When Sc6WO12 in R-3, #148 ((0001) biaxial strain, ε = +2.4%) is calculated with MS0, the calculated band gap is 3.51 eV.
We ran PBEsol+DMFT on TaTiPtSe6 in Cm, #8 and found that its maximum long-time d-shell magnetic moment in the paramagnetic phase is 0.275 μ_B, its largest instantaneous d-shell magnetic moment is 1.517 μ_B and its quasiparticle mass enhancement is 1.142.
When Be2CuScTe4 in I-42m, #121 (in the Be2CuGaTe4 lattice) is calculated with r2SCAN, the incompressibility is 71 GPa.
When Ta2MoSi2C5 in P3m1, #156 (P3m1 ordered phase, 36% dissimilar pairs) is calculated with PET-OMAD-S (machine-learned potential), the E_f is 0.13 eV per atom.
We ran HSE06 on KCuH3 in P63/mmc, #194 and found that its V/N is 13.2 A^3/atom.
When Mg2Zn2STe3 in R3m, #160 is calculated with PBEsol, the second-order elastic constant C33 is 86.46 GPa, the second-order elastic constant C44 is 13.55 GPa, the Voigt-Reuss-Hill Poisson ratio ν_VRH is 0.339, the longitudinal wave velocity of the polycrystalline aggregate is 3.871 km/s, the transverse acoustic velocity v_T in polycrystalline form is 1.909 km/s and the Debye temperature from elastic constants is 210.0 K.
When AgCuHgGeSe4 in Ama2, #40 (-2.4% [100] uniaxial strain) is calculated with WC, the N(E) within ~0.4 eV of E_F is 0.381 states/eV per atom.
We ran r2SCAN on Cs2RbFe2F7 in I4/mmm, #139 and found that its net spin moment is 0.00 μ_B/atom.
We ran PET-OMAD-S (machine-learned potential) on Ta2NbW5 in Fmm2, #42 and found that its V/N is 16.3 A^3/atom.
When CsBrF2 in P63/mmc, #194 is calculated with BLYP, the V/N is 33.5 A^3/atom.
When Ta9Ir in C2/m, #12 is calculated with LDA, the N(E) within ~0.2 eV of E_F is 0.932 states/eV per atom.
We ran GFN1-xTB (tight binding) on InBi4Se7 in P-3m1 and found that its V/N is 25.4 A^3/atom.
When Pb3Cu2O5 in Immm, #71 is calculated with r2SCAN, the ρ_calc is 9.456 g/cm³, the mean NN distance is 2.137 angstrom, the cell parameter a is 3.507 angstrom, the unit-cell parameter b is 3.963 angstrom, the c lattice constant is 20.94 angstrom and the average Pb-site bond length (first coordination sphere) is 2.642 angstrom.
We ran TASK on antifluorite dipotassium hexachlororhenate (+1.5% [001] uniaxial strain) (remark: not the ground state) and found that its net spin moment is 0.33 μ_B/atom.
We ran MS0 on nickel(IV) oxide in I41/amd, #141 (remark: doubtful: it includes the strain energy of another functional's geometry) and found that its energy per atom referenced to the P-3m1 structure is 258.1 meV/atom.
When SrLaO4 in C2/m (C2/m order with 64% unlike pairs) is calculated with N12 (remark: doubtful: it includes the strain energy of another functional's geometry), the E_f is -2.28 eV per atom.
We ran r2SCAN on Mg3CoO6 in R-3 and found that its calculated band gap is 0.00 eV.
We ran r2SCAN on Al2TeO6 in P-31m and found that its E_f is -2.36 eV per atom.
Measurements on unstrained Bi2Ge3O9 (P63/m) find a = 7.006, c = 9.786 Å (diffraction). We ran r²SCAN+D3(BJ) on Bi2Ge3O9 in P63/m, #176 ((11-20) biaxial strain, ε = -1.2%) and found that its c lattice constant is 9.735 angstrom, its ρ_calc is 6.383 g/cm³, its mean NN distance is 1.796 angstrom, its shortest O–neighbor distance in the first coordination shell is 1.729 angstrom, its first-shell O bond distance (max.) is 1.785 angstrom and its strain perpendicular to the (11-20) plane is 0.640 %.
When GaSiO3 in P-31m is calculated with PBEsol, the E_f is -2.39 eV per atom.
We ran r2SCAN on Pt3Mn4 in R3, #146 (remark: not the ground state) and found that its net spin moment is 2.40 μ_B/atom.
We ran r2SCAN on Ir3Si in I4/mcm, #140 ((001) biaxial strain, ε = +1.5%) and found that its strain perpendicular to the (001) plane is -1.317 %.
We ran PET-OMat-S (machine-learned potential) on Al2Cu3 in R-3m, #166 and found that its incompressibility is 115 GPa.
In the lab, TiO2 (phase not stated) shows a band gap of 3.2 eV (bulk). When TiO2 in P63/mmc is calculated with GW (G0W0 from PBE), the calculated band gap is 5.73 eV.
When Mg3Lu4Al in P4/mmm, #123 ((001) biaxial strain, ε = -1.2%) is calculated with LDA, the N(E) within ~0.2 eV of E_F is 0.862 states/eV per atom.
We ran r²SCAN+rVV10 on iron triiodide in P63/mcm, #193 (in the RuI3 lattice) and found that its mean NN distance is 2.744 angstrom and its mean Fe-site bond distance (CN = 6) is 2.744 angstrom.
When HgN6 in P21/c (+1.5% biaxial strain in the (100) plane, other dimensions held) is calculated with rev-vdW-DF2, the hole effective mass (harmonic mean over directions) is 2.572 m₀, the strain energy per atom is 0.160 meV/atom and the average of the two in-plane principal stresses (tension taken as positive) is 0.326 GPa.
We ran HSE06 on Rb2SiAsP in Ima2, #46 and found that its calculated band gap is 1.82 eV.
When ZnSnSCl2 in Cmcm, #63 (-0.8% [001] uniaxial strain) is calculated with rev-vdW-DF2, the strain energy per atom is 0.214 meV/atom and the uniaxial stress (tension positive) is -0.354 GPa.
We ran revTPSS on HfTi5Sn4 in P4/m and found that its N(E) within ~0.2 eV of E_F is 0.910 states/eV per atom.
We ran PBEsol+DMFT on Sr2ScRuO6 in C2/m, #12 and found that its maximum long-time d-shell magnetic moment in the paramagnetic phase is 2.332 μ_B and its largest instantaneous d-shell magnetic moment is 2.649 μ_B.
When Al4NP2Sb in Pmm2 (on the lattice of Ga4NP2Sb) is calculated with r2SCAN, the mean NN distance is 2.280 angstrom and the average Al-site bond length (first coordination sphere) is 2.314 angstrom.